[SevenNet-0 (machine-learned potential)] LaYTi2O6 (space group P4/mmm): mean atomic volume = 12.1 Å³/atom
[MACE-MPA-0 (machine-learned potential)] ε-Ti2N: mean atomic volume = 12.3 Å³/atom [lab value: volume 12.37 Å³/atom (diffraction)]